At the r2SCAN level, tetragonal scheelite bismuth vanadate shows a lattice parameter along the a axis of 5.130 angstrom, a lattice parameter c of 11.62 angstrom, a density of 7.036 g/cm^3, a mean distance to the closest neighbouring atom of 1.846 angstrom and an average nearest-neighbor distance around Bi (CN = 8) of 2.453 angstrom. In experiments on it, a = 5.147, c = 11.722 Å (tetragonal scheelite type). In experiments on BiVO4 (pucherite, Pbcn), the density is 6.63 g/cm³ (calculated from unit cell, X-ray). According to PBEsol, PtPdV6 (space group Pm-3) (1/1 superlattice) has a shear sound speed (polycrystalline) of 3.239 km/s and a Debye temperature Θ_D from the average sound velocity of 454.0 K. At the PET-OMat-S (machine-learned potential) level, Ga2Pu (space group P6/mmm) shows an E_f of -0.45 eV/atom. Experiment gives it a formation enthalpy of -189.9 kJ/mol, or -0.6562 eV/atom (solution calorimetry). At the OFR2 level, PdNiSc2 (space group P4/mmm) (1/1 superlattice) shows a calculated band gap E_g of 0.00 eV. According to PBEsol, ordered InTe0.5Se0.5 (space group R3m) has a density of electronic states g(E) within roughly 0.4 eV on either side of the Fermi level of 0.281 states/eV per atom. At the r2SCAN level, MgCaSrBa (space group Pm) (2/2 superlattice) shows an E_f of -0.01 eV/atom. At the PET-OMat-S (machine-learned potential) level, Ni2Co2ZrMg (space group P-4m2) (2/2 superlattice) shows an E_f of -0.32 eV/atom. At the r2SCAN level, InSc3Se3S3 (space group R3) (1/1 superlattice) shows an average electron effective mass of 0.80 m_0. According to PBEsol, K6OS2 (space group P-3m1) has a volume per atom of 26.2 A^3/atom. According to PBEsol, ordered HfRuSi0.5Ge0.5 (space group P-6m2) (1/1 superlattice) has a calculated band gap E_g of 0.00 eV. According to r2SCAN, MgAl2Se2S2 (space group P-4) (2 + 2 superlattice) has an E_f of -1.29 eV/atom. At the MS0 level, In3OsHf2 (space group P63/mmc) shows a volume per atom of 19.5 A^3/atom. According to HSE06, Sc4Os3Ru3Co2 (space group R-3m) (1 + 1 superlattice) has an E_f of -0.41 eV/atom. According to r2SCAN+D3(BJ), SnTiSe2S2 (space group P2/m) (2/2 superlattice) has a density of electronic states g(E) within roughly 0.4 eV on either side of the Fermi level of 0.193 states/eV per atom. According to LDA, Sn2CaSe3 (space group P-3m1) has an E_f of -0.96 eV/atom. According to r2SCAN, Cu3Li (space group I4/mmm) has a density of electronic states g(E) within roughly 0.4 eV on either side of the Fermi level of 0.276 states/eV per atom. At the WC level, ordered YIn0.5Ga0.5CO (space group P3m1) (1/1 superlattice) (remark: doubtful: it includes the strain energy of another functional's geometry) shows an E_f of -1.34 eV/atom. At the LDA level, 2H-tin disulfide shows a volume per atom of 21.8 A^3/atom. At the LDA level, InZr3 (space group Pm-3n) (remark: doubtful: it includes the strain energy of another functional's geometry) shows an E_f of -0.28 eV/atom. According to PBEsol, RhIrCr2Nb4 (space group P4/mmm) (1/1 superlattice) has a density of electronic states g(E) within roughly 0.4 eV on either side of the Fermi level of 0.765 states/eV per atom. According to r2SCAN, RhIrSrB2 (space group P2/c) (2/2 superlattice) has an average nearest-neighbor distance around Ir (CN = 4) of 2.124 angstrom and an average nearest-neighbor distance around Rh (CN = 4) of 2.131 angstrom. According to LDA, NiCu (space group P-6m2) (1/1 superlattice) has a volume per atom of 10.4 A^3/atom. At the HLE17 level, Fe6Al2N (space group P4/mmm) shows a magnetic moment per atom of 1.50 μ_B/atom. According to HSE06, ordered Ga2Se1.5S0.5Te (space group Cm) has an E_f of -0.64 eV/atom.